DFT results

According to PET-MAD-S 1.6 (machine-learned potential), the (11-20) surface of ZrMoN2 [P-6m2] (4.4 Å film) has a surface formation energy of 2.34 J/m2.
According to HSE06@PBE, the In_Ga⁰ defect in indium gallium aluminum nitride InGaAl₂N₄ [Pm, no. 6] (cell size N_atoms = 32) has a computed largest E<sub>g</sub> near the Fermi energy of 3.032 eV and a computed energy gap between occupied and unoccupied states of 3.032 eV.
At the MACE-MPA-0 (machine-learned potential) level, a neutral bromine vacancy (V<sub>Br</sub>) in CaH<sub>12</sub>O<sub>6</sub>Br<sub>2</sub> [No. 150] (relative to the pure elements, supercell of 42 atoms) shows an E<sub>f</sub> of 1.99 eV.
At the PET-OMAD-S (machine-learned potential) level, aluminium nitride(10-10) (d<sub>slab</sub> = 13.5 Å) shows a surface formation energy of 2.25 J/m2.
At the PBE level, the (110) surface of chalcopyrite CuInSe2 [I-42d] (6.1 Å film) shows an ionization potential of 5.27 eV. As measured, CuInSe2 (I-42d) has an ionisation energy of 5.65 eV (single crystal, (011) face, photoelectron spectroscopy).
At the PBEsol level, the (0001) surface of NbCo3 [P63/mmc] (8.3 Å film) shows a vacuum work function of 5.05 eV.
According to MACE-MPA-0 (machine-learned potential), HfZrTi<sub>6</sub>Si<sub>8</sub> [No. 65] (remark: doubtful: the cell and its end members may not have kept one structure) has an excess enthalpy over a mechanical mixture of Pmmm HfTi<sub>3</sub>Si<sub>4</sub> and Pmmm ZrTi<sub>3</sub>Si<sub>4</sub> of -0.202 meV atom⁻¹.
According to WC, K<sub>2</sub>ClI(11-20) [No. 166] (d<sub>slab</sub> = 4.5 Å) has a surface formation energy of 0.21 J/m2.
At the PBE+D3(BJ) level, substitutional tellurium on the bromine site (Te<sub>Br</sub>) (next to 2 Hg) in CdHgBr<sub>4</sub> [No. 115] (+0.75% (001) epitaxial strain, dopant fraction 1/16) shows a cell spin magnetic moment of 1 μB and a highest spin moment of any atom of 0.437 μB.
At the PBEsol level, substitutional gallium on the germanium site (Ga<sub>Ge</sub>) in Sn<sub>2</sub>GeSi [No. 166] (x_Ga = 12.5%) shows an average DOS within approximately ±0.4 eV of the Fermi level of 0.144 states/eV per atom.
According to PBE, the (100) surface of PtNiGeSi [P21] (9.7 Å film) has a surface formation energy of 0.61 J/m2.
At the PBEsol level, t-zirconium(IV) oxide(100) (d<sub>slab</sub> = 8.9 Å) shows a surface formation energy of 1.53 J/m2. When ZrO2 (tetragonal, P42/nmc) is measured, the mean surface energy is 0.9 J/m² (powder, nanostructure, surface enthalpy, nanocrystalline, area from XRD crystallite size, oxide melt solution calorimetry).
At the PBEsol level, a neutral aluminum vacancy (V<sub>Al</sub>) in ScInAlN<sub>3</sub> [No. 156] (simulation box of 24 atoms) (remark: doubtful: the moment doesn't fit the electron count, so bands are partly filled on this k-mesh) shows a computed largest E<sub>g</sub> near the Fermi energy of 1.404 eV and a computed energy gap between occupied and unoccupied states of 0.000 eV.
At the PBE+D3(BJ) level, HfPtS4 [P2/m] shows a unit-cell parameter a of 5.622 Å, a b of 3.596 Å, a lattice constant c of 5.883 Å, a density of 7.011 g/cm³, a nearest-neighbor distance averaged over all atoms of 2.446 Å and a conventional unit-cell parameter β of 92.23 °.
At the rev-vdW-DF2 level, a sheet of cobaltous chloride [No. 164] (2-layer) shows a highest spin moment of any atom of 2.482 μB.
According to r2SCAN, substitutional bismuth on the lead site (Bi<sub>Pb</sub>) in PbSiC<sub>2</sub> [No. 160] (1 in every 7, with -1% equibiaxial strain parallel to (0001) in the ordered crystal's frame) (remark: doubtful: it includes the strain energy of another functional's geometry) has an energy of substitution of 0.96 eV.